Compound & Symmetry & Case & Theory & Remark & Result & measured \\
\hline
Ag3In4 & Amm2 & - & DFT (r2SCAN) & - & density of states within about 0.4 eV of the Fermi level 0.331 states/eV per atom & - \\
β-Si3N4 & - & In atom occupying a Si lattice site, 8.33% In substitution & DFT (r2SCAN) & doubtful: the moment doesn't fit the electron count, so bands are partly filled on this k-mesh & net spin moment of the cell 0.823 μB; largest spin moment on one atom 0.180 μB & - \\
m-ZrO2 & - & Nb atom occupying a Zr lattice site, 25% Nb substitution & DFT (PBE) & - & net spin moment of the cell 1 μB & - \\
InGa2As3 & Imm2 & - & PBE+D3(BJ) & doubtful: the gap is so narrow that the bands may be crossed or inverted & computed band gap 0.02 eV & - \\
C54 TiSi2 & Fddd & (001) surface, 6.4 Å film & DFT (r2SCAN) & - & work function 3.78 eV & TiSi2 (Fddd): work function = 3.95 eV \\
ordered Sn0.5Ge0.5O2 & C2 & - & DFT (PBE) & - & volume 19.4 Å³ per atom & - \\
ordered Sc0.75Al0.25N & R-3m & - & PET-MAD-S 1.6 (machine-learned potential) & - & volume 10.5 Å³ per atom & - \\
In2O3(110) slab & C2/m & t_film = 12.7 Å & LAK & - & ionization potential 6.27 eV & In2O3 (Ia-3): ionisation energy = 8.15 eV \\
SnCuO2 & P4mm & 2D slab, 1 layer thick & PBE+D3 & doubtful: it includes the strain energy of another functional's geometry & energy of formation -0.65 eV per atom & - \\
ordered Cd0.5Hg0.5Se0.5Te0.5(11-20) slab & P3m1 & t_film = 4.6 Å & DFT-LDA & - & ionization potential 5.74 eV & - \\
villiaumite (NaF) & - & - & DFT (PBE) & - & volume 13.0 Å³ per atom & volume = 12.44 Å³/atom (303 K, diffraction) \\
Ga2AlP2Sb & - & (11-20)-oriented film, slab thickness of about 8 Å, indexed in the ordered cell, Sb atoms nearest the surface replaced with Bi & HSE06@PBE & - & computed smallest direct gap 1.829 eV & - \\